Simulation summary

Formula  Space group  System  Theory  Remark  Result  experiment
Ir1 O6 Pt1 Zn1  P-31c  at 300 K  DFT (r2SCAN)  -  median group velocity of heat-carrying phonons along the direction of highest thermal conductivity 2.1 km/s; median phonon scattering time for heat-carrying modes in the direction of best heat conduction 9.2 ps  -
BaNb2O6  C2221  -  DFT (r2SCAN)  -  root-mean-square displacement of oxygen atoms along a at 298 K 0.085 angstrom; O rms displacement from equilibrium along b, ⟨u_b²⟩^(1/2), at 298 K 0.088 angstrom; rms vibrational amplitude of oxygen in the c direction at 298 K 0.091 angstrom  -
monoclinic HfO2  P21/c  -  DFT (r2SCAN)  -  dω/dP of the highest-frequency phonon 3.2 cm-1/GPa; Gruneisen parameter of the highest phonon mode 0.81; B 195 GPa  bulk modulus 195 GPa (X-ray diffraction under pressure)
fergusonite lutetium orthoniobate  -  -  DFT (r2SCAN)  -  computed bandgap energy 4.09 eV  -
F7 P1 Sn1  P1  -  r2SCAN+rVV10  -  heat of formation -2.74 eV/atom  -
magnesium disulfate  P-1  -  DFT (r2SCAN)  -  electronic dielectric constant 2.23; vibrational part of the static dielectric constant 2.18; real part of the refractive index 1.49; optical birefringence 0.038; normal-incidence reflectance below the band gap 0.039; electronic polarizability 9.39 Å³ per formula unit  -
Bi1 Mg2 O6 Sb1  R3  -  DFT (r2SCAN)  -  phonon frequency ω of the mode with the highest Raman intensity 668 cm-1; Raman peak area percent (strongest line) 21; Raman scattering efficiency of the most intense mode 170 ×10⁻⁹ per cm per sr; Raman efficiency summed over all modes 790 ×10⁻⁹ per cm per sr; average electronic contribution to the dielectric constant 4.44  -
Cd1 F6 Pd1  R-3  at 300 K  DFT (r2SCAN)  -  intragranular κ_lat along the a axis (grain size 100 nm) 2.0 W/(m·K); b-axis lattice thermal conductivity of a single 100 nm grain 2.0 W/(m·K); single-grain lattice thermal conductivity κ_l (c axis, 100 nm grain) 2.6 W/(m·K)  -
Ag3 Bi1 S3  R3c  -  DFT (r2SCAN)  -  second-order elastic constant C11 52.4 GPa; second-order elastic constant C12 30.3 GPa; second-order elastic constant C13 26.8 GPa; second-order elastic constant C33 32.0 GPa; second-order elastic constant C44 11.7 GPa; second-order elastic constant C14 0.3 GPa  -
K2Pb2Ge2O7  P-3  electrons  r2SCAN with spin–orbit coupling  -  peak thermoelectric power factor per relaxation time at 300 K 6.9 ×10¹⁰ W/(m K² s); peak thermoelectric power factor per relaxation time at 600 K 21 ×10¹⁰ W/(m K² s); peak thermoelectric power factor per relaxation time at 900 K 36 ×10¹⁰ W/(m K² s)  -
Ca2 Hf1 O4  Pbam  -  DFT (r2SCAN)  -  dω/dP of the highest-frequency phonon 4.0 cm-1/GPa; Gruneisen parameter of the highest phonon mode 0.81; minimum phonon Gruneisen parameter with a low-frequency cutoff of 50 cm-1 0.6; B 135 GPa  -
aluminum orthotantalate  I41md  at 300 K  DFT (r2SCAN)  -  phononic part of the thermal conductivity for heat flow along the crystallographic a axis 11 W/(m·K); κ_L along b 11 W/(m·K); κ_L along c 10 W/(m·K)  AlTaO4 (C2/m): thermal conductivity 3.9 W/(m K) (polycrystal, 94.5% dense, 298 K, laser flash with DSC heat capacity)
I1 Nb1 O2  Pnma  -  HSE06 with spin–orbit coupling  -  intrinsic b-axis conductivity per unit relaxation time (σ_b/τ) at T = 900 K 0.00017 ×10¹⁸ per Ω m s; relaxation-time-normalized electrical conductivity of the undoped crystal parallel to the c axis at 900 K 0.00070 ×10¹⁸ per Ω m s  -
Se1 Te1 Zn2  Cm  -  r2SCAN with spin–orbit coupling  -  thermopower S (undoped, best-conducting direction, 900 K) -301 uV/K; intrinsic Seebeck coefficient along the second most conductive axis at 900 K -604 uV/K; 900 K undoped thermopower along the axis of third-highest σ -700 uV/K  -
Ag1 F6 Ga1 Mg1  P-31c  -  DFT (r2SCAN)  -  computed bandgap energy 2.98 eV  -
chalcopyrite copper indium selenide  I-42d  -  DFT (r2SCAN)  -  vibrational contribution to the free energy at 50 K 24 meV atom⁻¹; vibrational contribution to the free energy at 100 K 18 meV atom⁻¹; vibrational contribution to the free energy at 200 K -6 meV atom⁻¹; vibrational contribution to the free energy at 298 K -42 meV atom⁻¹; vibrational contribution to the free energy at 600 K -196 meV atom⁻¹; vibrational contribution to the free energy at 1000 K -459 meV atom⁻¹  -
hexagonal zirconium(II) oxide  -  -  HSE06 with spin–orbit coupling  -  carrier concentration n = p in the undoped material at 300 K 1.7e+19 cm⁻³; carrier concentration n = p in the undoped material at 600 K 2.8e+19 cm⁻³; carrier concentration n = p in the undoped material at 900 K 4.4e+19 cm⁻³  -
Ag3 F3 O3 W1  R3  -  DFT (r2SCAN)  signs depend on the cell's orientation  second-order nonlinear coefficient d33 -4.41 pm/V; second-order nonlinear coefficient d31 4.28 pm/V; second-order nonlinear coefficient d22 -3.36 pm/V; second-order nonlinear coefficient d11 2.82 pm/V  -
As3 Ge2 Mg2 P1  C2  -  DFT (r2SCAN)  without LO-TO splitting  ω_max(Γ) 363 cm-1  -
Ir3 Sn7  Im-3m  -  DFT (r2SCAN)  -  dω/dP of the highest-frequency phonon 3.0 cm-1/GPa; Gruneisen parameter of the highest phonon mode 1.70; minimum phonon Gruneisen parameter with a low-frequency cutoff of 50 cm-1 0.9; B 128 GPa  -
Al1 Mo3 O14 Sr6  C2  -  r2SCAN+U and HSE06  -  low-frequency dielectric constant 22.2  -
double perovskite Sr2TmRuO6  -  -  DFT (r2SCAN)  -  largest phonon frequency in the Brillouin zone 775 cm-1; phonon band centre 306 cm-1; Debye temp. (from avg. phonon frequency) 587 K; largest frequency gap in the phonon band structure 106 cm-1; zero-point energy 57.0 meV atom⁻¹; constant-volume specific heat capacity at 298 K 0.374 J/(g K)  -
B4 Ti3  Immm  at 300 K  DFT (r2SCAN)  metallic, and in good metals electrons carry most of the heat; the lattice part leaves out scattering by electrons, so may be too high  electronic thermal conductivity from the Wiedemann–Franz law at 300 K 56 W/(m·K); phononic part of the thermal conductivity for heat flow along the crystallographic a axis 110 W/(m·K); κ_L along b 96 W/(m·K); κ_L along c 76 W/(m·K)  -
Ga2 Te1 Y2  R-3m  -  PBEsol with spin–orbit coupling  -  electrical resistivity at 300 K 30.0 μΩ cm  -